{"compound": "AcRbS2", "space_group": "P63/mmc", "method": "PBEsol", "remark": "without LO-TO splitting", "ω_max(Γ) [cm^-1]": 246}
{"compound": "AlCoIrTi", "space_group": "F-43m", "method": "PBEsol", "remark": "without LO-TO splitting", "ω_max(Γ) [cm^-1]": 330}
{"compound": "Co2RuFeZr2Sc2", "space_group": "I4mm", "system": "+2.4% biaxial strain in the (001) plane", "method": "r2SCAN", "remark": "without LO-TO splitting", "ω_max(Γ) [cm^-1]": 309}
{"compound": "ordered Ge0.25Si0.75", "space_group": "P2/m", "measured": "Ge0.25Si0.75 (diamond-type random alloy, Fd-3m): highest zone-centre phonon 502 cm⁻¹ (film, 300 K, Raman scattering)", "method": "PET-OMAD-S (machine-learned potential)", "remark": "without LO-TO splitting", "ω_max(Γ) [cm^-1]": 491}